DFT results

| Crystal | Space group | System | Functional | Remark | Result | observed |
|---|---|---|---|---|---|---|
| Cu2 Ge1 Mg1 O4 | No. 82 | - | optB88-vdW | doubtful: it includes the strain energy of another functional's geometry | E_form -1.5 eV atom⁻¹ | - |
| ilmenite LiNbO₃ | - | shear strain of +4.5% between the [11̄00] and [112̄0] directions | r2SCAN | - | strain energy per atom 4.033 meV per atom; shear stress component 2.560 GPa | - |
| Al2 In2 P1 Sb3 | No. 156 | - | rSCAN | doubtful: it includes the strain energy of another functional's geometry | E_form -0.3 eV atom⁻¹ | - |
| CaSnO3 | Cmcm | - | r2SCAN | - | calculated band gap E_g 3.3 eV | CaSnO3 (Pnma): band gap = 4.6 eV (powder, diffuse reflectance) |
| Co3 Ni2 Pt1 | No. 123 | - | r2SCAN+rVV10 | - | atomic volume 12 Å^3/atom | - |
| Ba2 O8 Sn3 | No. 12 | - | PBEsol | - | lowest ω_opt(Γ) (< 0 if imaginary) 92.70 1/cm; one-third of the trace of the high-frequency dielectric tensor 3.862; static refractive index n(0) averaged over directions 1.965 | - |
| Ag1 Cs2 Se4 Ta1 | No. 70 | -1% [010] uniaxial strain | r2SCAN | without LO-TO splitting | maximum zone-center phonon frequency (no LO-TO splitting) 283 1/cm | - |
| Al3 As2 P1 | No. 186 | - | PET-MAD-S 1.6 (machine-learned potential) | - | E_form -0.6 eV atom⁻¹ | - |